Simulation summary

r²SCAN gives Ba3PaRu2O9 (space group P-3m1) a magnitude of the spin contribution to the ruthenium magnetic moment in the presence of SOC of 0.87 μ_B and a net spin moment with SOC of 2.99 μB per formula unit.
r²SCAN gives Ta2PdPt (space group Cmmm) a volume per atom of 16.1 Å³ per atom.
r²SCAN gives Ti6Al2P (space group P-62m) an elastic stiffness C11 of 237 GPa, an elastic stiffness C12 of 75.4 GPa, an elastic stiffness C13 of 100 GPa, an elastic stiffness C33 of 178 GPa and an elastic stiffness C44 of 96.9 GPa.
r²SCAN predicts that BaRhIn6 (space group P4/mmm) has a n(In 5p) per atom summed over filled states of 2.1 and an In 5p-band center vs. E_F (occupied states) of -2.95 eV.
r²SCAN gives Sc2NiRh5B2 (space group P4/mbm) a volume per atom of 12.9 Å³ per atom.
r2SCAN+U gives vanadium(IV) carbonate (space group C2/c) an electron effective mass at 22° from [101] of 2.3 mₑ, an electron effective mass along [010] of 3.6 mₑ and an electron effective mass at 8° from [10−1] of 11 mₑ.
r2SCAN with spin–orbit coupling gives RaZrO3 (space group Pm-3m) a spin-orbit split-off energy of 0.017 eV, a valence-band spin splitting of 0.00 meV, a valence-band spin-splitting coefficient α of 0.00 eV Å, a spin-orbit split-off energy of the conduction band of 0.098 eV and a spin-orbit-induced spin splitting in the conduction band of 0.00 meV.
r²SCAN gives Ca2Pt4Ge3Bi (space group P-4m2) a worst-axis ρ_0λ of 33.3 ×10⁻¹⁶ Ω m².
r2SCAN+rVV10 predicts that NiCoMnSe3 (space group P2_1/m) has a fractional change in magnetic moment per fractional change in volume of 0.60 and a bulk modulus of 28.6 GPa.
r2SCAN+rVV10 shifted to the HSE06 gap gives C20H10O18Sm2 (space group P-1) (remark: 4f levels left out) a photon energy at which the direct absorption coefficient reaches 1 μm⁻¹ of 3.81 eV, a computed absorption onset energy minus bandgap of 0.02 eV, a photon energy at which the direct absorption coefficient reaches 10 μm⁻¹ of 3.85 eV, a direct optical absorption coefficient α at λ = 589 nm of 0.00 per μm and a theoretical maximum power conversion efficiency of a 0.5 μm thick solar cell from direct absorption of 0.2 %.
r²SCAN gives BaPd6Sb4 (space group P-6m2) an orbital-resolved DOS at E_F for Ba 5d (eV⁻¹ per Ba atom) of 0.40, an orbital-resolved DOS at E_F for Pd 4d (eV⁻¹ per Pd atom) of 0.29, an orbital-resolved DOS at E_F for Sb 5s (eV⁻¹ per Sb atom) of 0.055 and an orbital-resolved DOS at E_F for Sb 5p (eV⁻¹ per Sb atom) of 0.47.
r2SCAN+rVV10 gives praseodymium bismuthide (space group Fm-3m) a reflectivity at 450 nm of 41 %, a reflectivity at 550 nm of 40 %, a reflectivity at 633 nm of 40 % and a reflectivity at 650 nm of 40 %.
HSE06 gives K2Cd(SeO3)2 (space group R-3m) a computed VBM–CBM gap of 5.47 eV. Experiment gives it a band gap of 4.77 eV (powder, UV-vis diffuse reflectance).
r²SCAN gives CmP3O9·3H2O (space group P-6) a magnetic moment per Cm site of 6.58 μ_B.
r²SCAN gives SrRh2SnAs (space group P4/nmm) a DOS at the Fermi level (SOC included) of 0.65 per eV per atom.
r2SCAN+rVV10 predicts that Hg3ZrSe2Cl6 (space group P21/c) has a volume per atom of 26.9 Å³ per atom. In the lab, Hg3ZrSe2Cl6 (P21/c) shows a volume of 27.17 Å³/atom (diffraction).
r²SCAN predicts that Al6Am4PoO12 (space group I-43m) has an orbital-resolved DOS at E_F for Al 3p (eV⁻¹ per Al atom) of 0.00, an orbital-resolved DOS at E_F for Am 6d (eV⁻¹ per Am atom) of 0.001, an orbital-resolved DOS at E_F for Am 5f (eV⁻¹ per Am atom) of 0.13, an orbital-resolved DOS at E_F for Po 6p (eV⁻¹ per Po atom) of 0.002 and an orbital-resolved DOS at E_F for O 2p (eV⁻¹ per O atom) of 0.002.
r²SCAN predicts that MgRhPd6 (space group P4/mmm) has an orbital-resolved DOS at E_F for Rh 4d (eV⁻¹ per Rh atom) of 1.51 and an orbital-resolved DOS at E_F for Pd 4d (eV⁻¹ per Pd atom) of 0.88.
r2SCAN+rVV10 gives K3ScNp2Te6 (space group C2/m) a hole mass along the b-axis of 1.1 mₑ, a hole band mass in a direction inclined at 9° to [100] of 2.1 mₑ and a hole effective mass at 9° from the c* axis of 5.3 mₑ.
r2SCAN+rVV10 gives La4PdSe2S (space group P2/m) a Drude plasma frequency of 2.53 eV, a r.m.s. Fermi speed of 3.45 ×10⁵ m/s, an interconnect figure of merit ρλ of 28.6 ×10⁻¹⁶ Ω m², a lowest plasma frequency ω_p of 2.17 eV, an ω_p,max of 2.90 eV and a product of resistivity and electron mean free path along the most favourable axis of 23.1 ×10⁻¹⁶ Ω m².
r²SCAN predicts that LaMg4 (space group I4/m) has an unscreened plasma energy of the conduction electrons of 3.11 eV, a smallest eigenvalue of the unscreened plasma frequency tensor of 2.96 eV, a lowest plasmon frequency of 10.71 eV, a plasmonic quality factor −ε_1/ε_2 at 633 nm of 0.55, a solar absorptance of an opaque sample of 32 % and a visible light transmittance of a 10 nm film of 22 %.
r2SCAN+U gives Ce2Te4O11 (space group C2/c) a conduction-band effective mass of 2.50 mₑ.
r2SCAN+rVV10 predicts that Ag2TeSe4 (space group Pbam) has a Drude plasma frequency of 2.85 eV, a r.m.s. Fermi speed of 3.82 ×10⁵ m/s, an interconnect figure of merit ρλ of 26.3 ×10⁻¹⁶ Ω m², a lowest plasma frequency ω_p of 1.35 eV, an ω_p,max of 3.77 eV and a product of resistivity and electron mean free path along the most favourable axis of 16.2 ×10⁻¹⁶ Ω m².
HSE06 predicts that CaZnO2 (space group Pna2_1) has a computed direct gap E_g^dir of 3.84 eV and a computed band gap with SOC of 3.84 eV.
r²SCAN predicts that Tm2Pt (space group Pnma) has an enthalpy of formation of -1.11 eV per atom.
r²SCAN gives Sr2ZnPtO6 (space group R-3) an unscreened plasma energy of the conduction electrons of 1.48 eV, a smallest eigenvalue of the unscreened plasma frequency tensor of 1.38 eV, a solar absorptance of an opaque sample of 78 %, a visible light transmittance of a 10 nm film of 84 %, a hyperbolic bandwidth of 0.00 eV and a mean imaginary dielectric constant ε₂ due to interband transitions at wavelengths of 800 to 2500 nm of 5.2.
r2SCAN+rVV10 predicts that SrLaAgTe3 (space group P2_1/m) has a mean Ag Bader volume of 21.9 Å^3, a mean Sr Bader volume of 20.9 Å^3, a mean La Bader volume of 23.1 Å^3 and a mean Te Bader volume of 45.4 Å^3.
r2SCAN+rVV10 gives C14H11CdClN4S (space group P-1) an electron m* at 13° relative to the c axis of 4.8 mₑ, a conduction-band effective mass at 11° from the a axis of 11 mₑ and an electron effective mass at 5° from the normal to the ac plane of 34 mₑ.
r²SCAN predicts that Ba6Au5As (space group Immm) has a n(As 4p) per atom summed over filled states of 4.9 and an As 4p-band center vs. E_F (occupied states) of -1.79 eV.
r2SCAN+rVV10 predicts that BaPd2SnSe4 (space group I-42m) has an EFG tensor eigenvalue V_zz for Se of -31.4 ×10²¹ V/m² and an EFG asymmetry parameter η at the Se site of 0.44.
r2SCAN+U predicts that NaPu4Br10 (space group I4/m) has a saturation magnetic polarisation J_s of 0.56 T and a P(E_F) of 100 %.
r²SCAN predicts that Ba2Ag2Zn3 (space group C2/m) has an EFG tensor eigenvalue V_zz for Ba of -5.11 ×10²¹ V/m², an EFG asymmetry parameter η at the Ba site of 0.21, a Ba NQCC (absolute value) of 29.2 MHz, a frequency of the uppermost Ba NQR line of 14.7 MHz, an EFG tensor eigenvalue V_zz for Ag of 10.6 ×10²¹ V/m² and an EFG asymmetry parameter η at the Ag site of 0.67.